DFT results

Within LAK, rock-salt lanthanum monosulphide is found to have a lattice parameter along the a axis of 5.968 Å. In the lab, LaS (Fm-3m) shows a = 5.854 Å (cubic). Within AM05, MnCoNiLi3O6 in #5 (remark: in its own antiferromagnetic order) is found to have a magnetization M of 0.00 Bohr magnetons per atom. Ga4Bi2O9 in #55 was studied in vdW-DF-cx, where its bulk modulus equals 94 GPa. As measured, it has a bulk modulus of 102 GPa (synchrotron powder XRD in diamond anvil cell). Within PBE, YAlO3 (yttrium monoaluminate) in #62 is found to have a static k value of 18.4. Experiment gives YAlO3 (Pnma) a static permittivity of 16 (300 K, at 10 GHz). Within BLYP, tetragonal ADA (monoammonium arsenate) is found to have a lattice parameter along the a axis of 7.577 Å and a c of 8.739 Å. When it is measured, a = 7.679, c = 7.715 Å (tetragonal, paraelectric, 216 K). SnAg2BaS4 in #23 was studied in LDA, where its calculated energy band gap equals 0.12 eV. Experimentally, SnAg2BaS4 (I222) has a band gap of 1.88 eV (orthorhombic, single crystal). Li (metallic lithium) in #229 was studied in HSE06+D3, where its lattice parameter along the a axis equals 3.320 Å. As measured, it has a = 3.491 Å. Within vdW-DF3-opt2, scheelite-type BaMoO4 in I41/a (remark: without LO-TO splitting) is found to have a highest optical phonon frequency at Γ of 880 cm-1. Experimentally, it has a highest zone-centre phonon of 892 cm⁻¹ (spontaneous Raman). Within r2SCAN+rVV10, ErAu in Pm-3m is found to have an atomic volume of 21.8 Å3/atom. Experiment gives it a volume of 22.08 Å³/atom (diffraction). Within vdW-DF-cx, Ba2ZrS4 in I4/mmm is found to have a formation energy from the elements of -2.04 eV per atom. olivine dimagnesium silicate was studied in r2SCAN+rVV10, where its formation energy from the elements equals -3.13 eV per atom. In the lab, it shows a formation enthalpy of -2174 kJ/mol (298 K). Within HSE06+D3, Nb2SnC MAX phase in P63/mmc is found to have an elastic stiffness coefficient c33 of 330 GPa, an elastic stiffness coefficient c44 of 141 GPa and an elastic stiffness coefficient c66 of 98.0 GPa. Within r2SCAN+D4, CsCl-type IrSc is found to have a formation energy from the elements of -1.14 eV per atom. In the lab, IrSc (Pm-3m) shows a formation enthalpy of -180 kJ/mol (give or take 0.031, by direct synthesis calorimetry). Within HSEsol, RbAuCl4 (rubidium tetrachloroaurate(III)) in #15 is found to have a formation energy from the elements of -1.03 eV per atom. Experimentally, it has a formation enthalpy of -614 kJ/mol (isoperibol solution calorimetry). Within r2SCAN, corrected for spin-orbit coupling, sodalite-type WAl6Ca4O16 in #217 is found to have a formation energy from the elements of -3.17 eV per atom. Within rev-vdW-DF2, FePS3 (iron thiophosphate) in #12 (remark: without LO-TO splitting) is found to have a highest optical phonon frequency at Γ of 509 cm-1. As measured, it has a highest zone-centre phonon of 580 cm⁻¹ (at room temperature, by Raman scattering, on a single crystal). pyrophanite (MnTiO3) in R-3 was studied in revPBE, where its top Γ-point phonon frequency ν_max with the long-range dipole-dipole (LO-TO) correction equals 657 cm-1. antifluorite disodium sulfide in #225 was studied in optB88-vdW, where its atomic volume equals 23.0 Å3/atom. Experimentally, it has a volume of 23.39 Å³/atom (diffraction). Ag2MoO4 (silver orthomolybdate) in #227 was studied in HSE06, where its formation energy from the elements equals -1.18 eV per atom. When it is measured, the formation enthalpy is -840.6 kJ/mol (298.15 K). SrFe12O19 in P63/mmc was studied in r2SCAN+rVV10, where its atomic volume equals 10.6 Å3/atom. Measurements on SrFe12O19 (P63/mmc) find a volume of 10.39 Å³/atom (diffraction). Within r2SCANh, L21 AlHfNi2 is found to have a lattice parameter along the a axis of 6.033 Å. Experimentally, it has a = 6.08 Å. Within vdW-DF3-opt2, vulcanite cupric telluride in #59 is found to have a P-wave velocity of 2.81 km s⁻¹, a transverse acoustic velocity of 1.59 km s⁻¹ and a Debye temperature TD of 183 K. Within PET-MAD (a learned potential that was trained on r2SCAN), at its own relaxed structure and not DFT's, orpiment (As2S3) in P21/c is found to have a formation energy from the elements of -0.16 eV per atom. In experiments on As2S3 (P21/c), the formation enthalpy is -91.61 kJ/mol (298 K, fluorine bomb calorimetry). Within RPBE, β-yttrium(III) fluoride is found to have an atomic volume of 13.8 Å3/atom. Experimentally, it has a volume of 11.95 Å³/atom (diffraction).